When lacunar spinel V4AlS8 (#216) is calculated with HSEsol, the cell parameter a is 9.707 angstrom. In experiments on V4AlS8 (F-43m), a = 9.688 Å (single crystal, single-crystal X-ray diffraction).

We ran PBE+D3 on monoclinic Ni3Ta and found that its mean atomic volume is 12.0 Å3/atom. Measurements on Ni3Ta (Pmmn) find a volume of 12.22 Å³/atom (diffraction).